Simulation summary

| crystal | space group | system | method | remark | result | lab value |
|---|---|---|---|---|---|---|
| MgZnO2 | P-4m2, #115 | under biaxial strain of -1% in the (100) plane | SCAN | - | me* 0.29 m0 | - |
| LuRu | Pm-3m, #221 | - | DFT (PBEsol) | - | VRH Poisson's ratio 0.316; longitudinal acoustic velocity (polycrystalline average) 4.143 km/s; speed of sound (shear waves, polycrystal) 2.151 km/s; θD^el 274.6 K | - |
| IrCuAl2 | P-6m2 | - | DFT (PBEsol) | without LO-TO splitting | top zone-centre optical mode 352 cm^-1 | - |
| tetragonal platinum(II) sulfide | - | - | r2SCAN meta-GGA | - | theoretical electronic band gap 0.79 eV | band gap 0.64 eV (thermal gap) |
| CrB-type vanadium monoboride | Cmcm, #63 | - | DFT (PBEsol) | - | atomic volume 8.9 Å³/atom | volume 9.43 Å³/atom (diffraction) |
| A15 Nb3Ir | - | - | DFT (PBEsol) | - | electronic DOS in a window of about ±0.2 eV centered on the Fermi energy 0.658 states/eV per atom | - |
| HfTaCN | P4/mmm | - | DFT (PBEsol) | - | atomic volume 11.2 Å³/atom | - |
| YAlN2 | P3m1, #156 | under biaxial strain of -1.5% in the (0001) plane | PBEsol+SOC | - | me* 0.26 m0 | - |
| CdAg | Pm-3m | - | DFT (PBE) | - | electronic DOS in a window of about ±0.4 eV centered on the Fermi energy 0.258 states/eV per atom | - |
| potassium | Im-3m, #229 | - | rSCAN | - | electronic DOS in a window of about ±0.2 eV centered on the Fermi energy 0.748 states/eV per atom; avg. Fermi velocity vF 8.399 10⁵ m/s | - |
| tungsten | - | - | EAM (force field) | - | atomic volume 15.8 Å³/atom | volume 15.85 Å³/atom (298 K, diffraction) |
| IrCu2 | I4/mmm, #139 | - | DFT (PBEsol) | - | compression modulus 224 GPa | - |